wurtzite InSb / PET-OMAD-S+D3(BJ) (machine-learned potential) / mean atomic volume: 33.3 Å^3/atom; vs experimental value: InSb (F-43m): volume 34.12 Å³/atom (diffraction)
NaSc2FeO6 (R-3) / SevenNet-l3i5 (machine-learned potential) (remark: without LO-TO splitting) / highest phonon wavenumber at q = 0 (without LO–TO splitting): 579 1/cm